Q: What does PBEsol give for MnB2 (manganese diboride) (space group P6/mmm) (-1.6% (0001) biaxial strain)?
A: The V/N is 7.3 Å^3/atom.
Measurements on unstrained MnB2 (P6/mmm) find a volume of 7.93 Å³/atom (diffraction).

Q: What does MACE-MPA-0 (machine-learned potential) give for Zn2SiGeN4 (space group Pc)?
A: The V/N is 11.2 Å^3/atom.

Q: What does PBE give for Pb2ZrTiO6 (space group P4/mmm) (at 9 GPa)?
A: The m_h* (harmonic average over directions) is 0.437 m_e.

Q: What does PBE give for Cu2GaBS4 (space group I-4)?
A: The mass density is 4.186 g cm⁻³, the ⟨d_NN⟩ is 2.087 Å, the unit-cell edge length a is 5.179 Å, the cell length c is 9.935 Å and the ⟨d_NN⟩ (B site, 4-fold coordination) is 1.953 Å.

Q: What does PBEsol give for SiTeO4 (space group Cmmm)?
A: The mass density is 5.546 g cm⁻³, the ⟨d_NN⟩ is 1.863 Å, the unit-cell edge length a is 6.662 Å, the b lattice parameter is 6.691 Å, the cell length c is 2.951 Å and the ⟨d_NN⟩ (Si site, 6-fold coordination) is 1.832 Å.

Q: What does PET-OMat-S (machine-learned potential) give for umangite (Cu3Se2) (+1.5% (001) biaxial strain)?
A: The V/N is 17.9 Å^3/atom.
In the lab, unstrained Cu3Se2 (P-421m) shows a volume of 17.56 Å³/atom (diffraction).

Task: estimate the Tersoff (force field) result for 4H-silicon carbide ([11-20] axis strained by +2%, remaining dimensions unchanged) (remark: without LO-TO splitting).
Answer: highest optical phonon frequency at Γ 959 cm⁻¹
Experiment gives unstrained SiC (3-layer polytype, F-43m) a highest zone-centre phonon of 795 cm⁻¹ (Raman).

Q: What does PBEsol give for SrAg2Si2 (space group I4/mmm) (+3% biaxial strain in the (001) plane, other dimensions held)?
A: The lowest q = 0 optical phonon frequency ν_opt (minus sign if imaginary) is 74.01 cm⁻¹.

Task: estimate the PBEsol result for collapsed tetragonal CaFe2As2 (space group I4/mmm) (-1.6% biaxial strain in the (110) plane).
Answer: density of states within about 0.2 eV of the Fermi energy 0.481 states/eV per atom, total energy per atom referenced to zero strain 5.846 meV/atom and average in-plane stress (tensile positive) -3.726 GPa

Q: What does PBE give for NaSr2O6Cl (space group Fm-3m) (remark: doubtful)?
A: The m_h* (harmonic average over directions) is 1.491 m_e.

Q: What does PBE give for Mn6InSb (space group P-6m2) (ferromagnetic)?
A: The enthalpy of formation is 0.19 eV/atom.

Q: What does LDA give for In3GaN4 (space group P3m1)?
A: The lowest q = 0 optical phonon frequency ν_opt (minus sign if imaginary) is 65.06 cm⁻¹.

Task: estimate the r2SCAN result for ZrGeO4 (zirconium germanate) (space group I-4m2).
Answer: enthalpy of formation -2.63 eV/atom

Task: estimate the PBE+D3(BJ) result for Hf3ZrSe8 (space group C2/m) (-1% (100) biaxial strain) (remark: doubtful: the gap is so narrow that the bands may be crossed or inverted).
Answer: theoretical lowest direct band-gap energy E_dir 0.318 eV

Q: What does r2SCAN give for Si3GeSn2 (space group Imm2) (-1% (001) biaxial strain)?
A: The total energy per atom referenced to zero strain is 2.080 meV/atom and the average in-plane stress (tensile positive) is -1.291 GPa.

Task: estimate the r2SCAN result for HfZr3O8 (space group P-4m2).
Answer: theoretical lowest direct band-gap energy E_dir 4.649 eV